formula  symmetry  case  functional  remark  result  measured
orthorhombic O5Sc2Sn  Cmcm  -  PET-MAD-S 1.6 (machine-learned potential)  -  atomic volume 13 Å³ per atom  -
triclinic NbO5Ta  P-1  -  MACE-MPA-0 (machine-learned potential)  -  atomic volume 13 Å³ per atom  -
orthorhombic Al4Cu2PtRu  Cmm2  -  DFT-PBE  -  unit-cell parameter a 5.130 Å; lattice constant b 8.171 Å; lattice constant c 5.256 Å  -
monoclinic MnNaO2  P2/c  neutral O self-interstitial, 32-atom cell, from the pure elements  DFT-PBE  -  formation energy 1.6 eV  -
orthorhombic O3SZr2  Pmn21  -  DFT-r2SCAN  -  average nearest-neighbor distance around S (CN = 3) 2.633 Å  -
rhombohedral Br3Sb  R-3  free-standing 2D crystal, 4 layers  r²SCAN+D3(BJ)  -  computed minimum direct band gap 2.941 eV  -
ordered In0.5Ga0.5Se  -  free-standing 2D crystal  HSE06@PBE  -  computed E_gap 2.1 eV  -
rhombohedral Al4As4GaP  R3m  neutral As vacancy (site 3 of 4), 40-atom cell  DFT-PBE  doubtful: the moment doesn't fit the electron count, so bands are partly filled on this k-mesh  total spin magnetic moment of the cell 0.778 Bohr magnetons; largest on-site spin moment 0.054 Bohr magnetons  -
monoclinic ordered SnSe0.375S0.625  Cm  -  DFT (LDA)  -  computed E_gap 0.7 eV  -
zinc-blende Si0.5Ge0.5  -  neutral antisite Ge on the Si sublattice, 32-atom cell  DFT-HSE06  -  computed widest DOS gap near the Fermi level E_F 1.111 eV; computed highest occupied to lowest unoccupied eigenvalue gap 1.111 eV  Si0.5Ge0.5 (alloy, amorphous): optical gap = 1.43 eV (film, hydrogenated a-Si,Ge:H, about 50 at.% Ge, magnetron sputtered, Tauc plot)
trigonal As3BGa2  P3m1  neutral B self-interstitial, 24-atom cell  DFT-r2SCAN  -  computed widest DOS gap near the Fermi level E_F 0.451 eV; computed highest occupied to lowest unoccupied eigenvalue gap 0.000 eV  -
ZrTiN2  P-6m2  neutral Ti vacancy, 36-atom cell, from the pure elements  PET-OMat-S (machine-learned potential)  -  formation energy 4.2 eV  -
Si (110) surface  -  9.6 Å film, hydrogen-capped  DFT-PBEsol  -  electron affinity (EA) 3.7 eV  -
tetragonal Cu2GeTe4Zn  I-4  substitutional Co impurity at the Cu site (site 1 of 2), under +0.8% of biaxial strain in the (001) plane, 12.5% Co  DFT-PBEsol  doubtful: the moment doesn't fit the electron count, so bands are partly filled on this k-mesh  total spin magnetic moment of the cell 1.604 Bohr magnetons; largest on-site spin moment 1.293 Bohr magnetons  -
rhombohedral MoSeTe  R3m  free-standing 2D crystal, 2 layers  DFT-r2SCAN  -  electron effective mass m* 0.58 m_e  -
orthorhombic N4TeZn3  Pmn21  -  DFT-PBEsol  -  electron effective mass m* 0.07 m_e  -
monoclinic BMgNaO3  C2/c  -  DFT-r2SCAN  -  unit-cell parameter a 4.987 Å; lattice constant b 8.794 Å; lattice constant c 5.476 Å  a = 5.013, b = 8.801, c = 5.528 Å (295 K, powder X-ray diffraction, on the paper's own axes)
Pt2Si  I4/mmm  (100) surface, 7.9 Å film  PET-OMat-S (machine-learned potential)  -  surface energy γ 1.5 J/m²  -
rhombohedral Al3As4Ga2Sb  R3m  -  PET-OMAD-S (machine-learned potential)  without LO-TO splitting  top zone-centre optical mode 364 cm⁻¹  -
monoclinic AgAlCl4  C2/m  free-standing 2D crystal, 2 layers  DFT (LDA)  -  direction-averaged hole mass m_h (harmonic mean) 2.190 m_e  -
trigonal C3Ta2V  P-3m1  neutral Ta vacancy, 24-atom cell  DFT-r2SCAN  -  mean outward relaxation of the nearest neighbours around the defect 0.030 Å; largest displacement of a host atom 0.147 Å  -
cubic ordered Ta0.5Nb0.5Tc (110) surface  Fm-3m  9.0 Å film  DFT-PBEsol  doubtful: it includes the strain energy of another functional's geometry  surface energy γ 3.2 J/m²  -
tetragonal Ba2CoNiO5  P4/mmm  -  DFT-PBE  -  DOS near E_F (about ±0.4 eV) 0.745 states/eV per atom; spin polarization P close to the Fermi level -75.69 %; largest on-site spin moment 2.437 Bohr magnetons  -
BiAsSeTe2  R3m  sheet, 1 layer  PBE+D3(BJ)  -  ionization energy 5.1 eV  -
ZrSiGe2O8  P2/m  -  MACE-MPA-0 (machine-learned potential)  -  ΔH_f -2.4 eV/atom  -
hexagonal AsTi (11-20) surface  P63/mmc  3.6 Å film  DFT-PBE  -  surface energy γ 0.9 J/m²  -
Te  C2  -  DFT-PBE  -  atomic volume 35 Å³ per atom  Te (P3121): volume = 34.00 Å³/atom (diffraction)
orthorhombic CdCl4Na2  Pbam  neutral Cl self-interstitial, 28-atom cell  DFT-PBEsol  -  total spin magnetic moment of the cell 1 Bohr magnetons; largest on-site spin moment 0.360 Bohr magnetons  -
MoSe2  -  neutral antisite Mo on the Se sublattice in a sheet, under -1% of biaxial strain in its plane, 36-atom cell  vdW-DF2  doubtful  ionization energy 4.9 eV  -
GeP  -  neutral P vacancy (site 3 of 3) in a sheet, 36-atom cell  DFT-PBEsol  -  electron work function 4.9 eV  -
SSb4Se2Te3  -  free-standing 2D crystal  DFT-r2SCAN  doubtful  electron affinity (EA) 4.5 eV  -
tetragonal HfO2 (100) surface  -  5.3 Å film  DFT-PBEsol  -  mean nearest-neighbour (NN) spacing 2.089 Å; z_max − z_min of the slab's atomic positions 3.659 Å; minimum nearest-neighbour distance 2.043 Å  -